BaMg2Sb2 (I4/mmm) | optB88-vdW | computed band gap 0.5 eV
CaScCu2Ga2 (P-3m1) | r²SCAN | formation energy -0.5 eV/atom
Ru2RhNiAl4 (Pmm2), -2% uniaxial strain along [100] | HISS | computed band gap 0.0 eV
YGa2AlN4 (Pmm2) | SevenNet-0 (machine-learned potential) | formation energy -0.9 eV/atom
ZnSnP2 (P-4m2), at 2 GPa | DD-RSH-CAM | computed band gap 1.3 eV; vs lab value: ZnSnP2 (I-42d) at ambient pressure: band gap = 1.66 eV (298 K, direct)
Pt2Co3 (R-3m) | GGA-PBEsol (remark: without LO-TO splitting) | highest zone-center phonon frequency 294 cm-1
TiRu (P4/mmm) | TPSS | volume 14 Å³/atom; vs lab value: TiRu (Pm-3m): volume = 14.47 Å³/atom (diffraction)
WReS3Se (P3m1) | RPA@r2SCAN | formation energy -0.6 eV/atom
Na2LiRhCl6 (R3), -0.8% uniaxial strain along [0001] | GGA-PBEsol | volume 23 Å³/atom
Pb3SnTe4 (P4/mmm) | HISS | computed band gap 0.8 eV
CaLa2Se4 (Fd-3m) | GGA-PBEsol | Poisson's ratio (Hill average) 0.402 | longitudinal speed of sound in a polycrystal 3.596 km/s | transverse speed of sound in a polycrystal 1.457 km/s | elastic Debye temperature 152.7 K
Ta2VFe2Co (C2/m) | r²SCAN (remark: doubtful) | formation energy -0.1 eV/atom
Hf4SSe7 (P3m1) | r2SCAN+D3(BJ) | formation energy -1.6 eV/atom
GeSi3 (P3m1), at 2 GPa | GGA-PBEsol | volume 20 Å³/atom
ZnCd2SSe2 (P3m1) | mTASK | computed smallest direct gap 1.196 eV
silicon-III, at 4 GPa | PET-OMAD-S (machine-learned potential) | bulk modulus 103 GPa; vs lab value: Si (Si-III (bc8), Ia-3): bulk modulus = 117 GPa (pressure derivative fixed at 5, compression)
RbMgSbCl6 (P312) | PET-OMAD-S+D3(BJ) (machine-learned potential) | bulk modulus 18 GPa
Pd2PtIn3 (P-3m1) | MS-B86bl | density of states within about 0.4 eV of the Fermi level 0.341 states/eV per atom | energy of mixing from PdIn and PtIn in the Pm-3m structure -16.66 meV/atom
FeCo4Ga3 (P4/mmm) | HSE12s (remark: doubtful) | volume 14 Å³/atom
TiV2Ru (F-43m), at 6 GPa | r²SCAN | lattice constant a 5.992 Å | density 7.745 g/cm³ | mean distance to the nearest neighbour 2.594 Å | shortest distance from V to its first shell of neighbours 2.594 Å | longest distance from V to its first shell of neighbours 2.594 Å | change in volume -2.678 %
RbBaAs (P4/nmm), on the lattice of RbBaSb | DD-r2SCANH | computed smallest direct gap 1.459 eV
TaPdCu (P-6m2) | EAM (force field) | lowest optical phonon at the zone centre (negative if imaginary) -47.07 cm⁻¹
YPd (Cmcm), +2.4% uniaxial strain along [010] | MEAM (force field) | energy relative to the unstrained cell 6.821 meV/atom | uniaxial stress, positive in tension 3.900 GPa
MgPt4ZnSb (P4/mmm) | GGA-PBEsol | volume 17 Å³/atom